Simulation summary

Hf5MoSi4 (space group No. 83) by r2SCAN meta-GGA → formation energy -0.82 eV per atom
CuAu II by DFT (PBE) → magnetic moment 0.00 μB per atom
BeTi2N3 (space group No. 10) by r2SCAN+rVV10 → calculated band gap 0.00 eV
PrNiSi2 (space group No. 63) by DFT (PBE) → shear modulus 67 GPa, Young's modulus 168 GPa
Na3ScO2(N3)2 (space group No. 12) by r2SCAN, of the electrons alone, at long wavelengths → refractive index 1.688, birefringence 0.169
As4S (space group No. 15) by HSE06 hybrid DFT → calculated least direct gap 1.03 eV
CuInS2 (copper indium sulfide) (space group No. 33) by HSE06 hybrid DFT → calculated band gap 1.24 eV; vs expt.: CuInS2 (chalcopyrite, I-42d): band gap = 1.53 eV (300 K)
RbIO3 (space group R3m) by DFT (PBE) → volume 20.0 Å³ per atom; vs expt.: RbIO3 (Pm-3m): volume = 18.47 Å³/atom (diffraction)
RbCoF4 (space group No. 63) by r2SCAN+U → volume 18.1 Å³ per atom
La3Mn2As2F7 (space group No. 38) by r2SCAN+U → largest atomic moment 4.26 μB, magnetisation 0.00 T, lead of parallel spins over the best other order -284 meV per magnetic atom
CrTiNbO6 (space group No. 102) by r2SCAN+U → formation energy -2.93 eV per atom
Fr2CdSnPo4 (space group C2/c) by r2SCAN+rVV10 → volume 45.7 Å³ per atom